First-principles data

TiNb₂WN₄ (Pmm2, No. 25) by r2SCAN+SOC => volume 10 Å³ per atom
CO2 (R-3c) by PET-OMAD-S+D3(BJ) (machine-learned potential) => volume 15 Å³ per atom [measured: CO2 (Pa-3): volume = 14.82 Å³/atom (150 K, diffraction)]
InLa₂ (I4/mmm, No. 139) by vdW-DF3-opt2 => volume 30 Å³ per atom
SrLa₂S₂F₄ (I4/mmm, No. 139), (001) biaxial strain, ε = -1% by HSE06 => volume 18 Å³ per atom
Y2PdSn (Amm2) by OFR2 => volume 25 Å³ per atom
SrZrCo2 (P4/mmm) by HSE06 (remark: doubtful) => volume 21 Å³ per atom
CdZn5S4Te2 (P3m1) by PET-MAD-S 1.6 (machine-learned potential) => volume 23 Å³ per atom
V2GeN (P63/mmc) by r2SCAN => volume 12 Å³ per atom
Sc4HfZrIn2 (I4/mmm) by r2SCAN => volume 23 Å³ per atom
SnO2 (Pbca), +1% biaxial strain in the (001) plane by rigid-ion Morse (force field) => volume 12 Å³ per atom [measured: unstrained SnO2 (P42/mnm): volume = 11.91 Å³/atom (diffraction)]
PtAu (P4/mmm, No. 123), 1/1 superlattice by EAM (force field) (remark: doubtful: it relaxed to a cell whose proportions differ from the given one's by over 8%) => volume 16 Å³ per atom
ZnSb2Se (R3m) by PET-OMAD-S+D3(BJ) (machine-learned potential) => volume 26 Å³ per atom